Simulation summary

HgSnSe in Cmme, No. 67, (001) biaxial strain, ε = -1%; rVV10; density of states N(E) averaged over approximately E_F ± 0.2 eV: 0.120 states/eV per atom; E_strained − E_unstrained: 1.790 meV/atom; mean in-plane stress σ_∥ (positive = tensile): -1.067 GPa
SrS2 in Immm, No. 71; MACE-MPA-0 (machine-learned potential); enthalpy of formation: -1.38 eV per atom
BeZnGe2As4 in I-4, No. 82, +0.5% [110] uniaxial strain; SevenNet-l3i5+D3(BJ) (machine-learned potential); minimum optical phonon frequency ω_min at the Γ point (imaginary modes negative): 70.26 1/cm
ordered Cs1.25K0.75S0.5Se0.5 in Cm, No. 8, -2.4% [100] uniaxial strain; DFT (r2SCAN); minimum optical phonon frequency ω_min at the Γ point (imaginary modes negative): 31.92 1/cm; mean electronic dielectric constant ε_∞: 3.219; isotropically averaged refractive index n(λ → ∞): 1.794
alpha-NaCoO2; DFT (r2SCAN); volume per atom: 9.3 Å3/atom
HgSiF6 in R-3; DFT (r2SCAN) (remark: without LO-TO splitting); ω_max(Γ): 697 1/cm
Ti2ZnGa in I4/mmm, on the lattice of Ti2ZnSn; mBEEF; density of states N(E) averaged over approximately E_F ± 0.2 eV: 0.927 states/eV per atom; ⟨v_F⟩: 3.461 10⁵ m/s
eta-AuSn4 in Ccce, No. 68; DFT (r2SCAN); lattice constant a: 6.490 Å; b-axis length: 12.03 Å; lattice parameter c: 6.533 Å; volumetric mass density: 8.747 g/cm³; mean nearest-neighbour distance: 2.891 Å; average distance from Sn to its 4 nearest neighbors: 2.978 Å; vs lab value: a = 6.547, b = 11.757, c = 6.496 Å (X-ray diffraction, on the paper's own axes); AuSn4 (Aea2): density = 8.931 g/cm³ (297.8 K, specific gravity of alloy at this composition)
InSe in C2/m, No. 12; r2SCAN+rVV10; calculated E_g: 0.73 eV; vs lab value: InSe (rhombohedral, R3m): band gap = 1.32 eV (indirect)
SnHfSSe3 in P3m1, No. 156; HSE06+D3(BJ); calculated E_g: 0.99 eV
Ag2CuAl9 in P-3m1, No. 164; hybrid DFT (HSE06); bulk modulus B: 88 GPa
IrSbTe in P213; DFT (PBEsol); VRH Poisson's ratio: 0.248; polycrystalline longitudinal elastic wave velocity v_l: 4.763 km/s; transverse sound velocity v_t of the polycrystalline aggregate: 2.757 km/s; θ_D from elastic constants: 325.7 K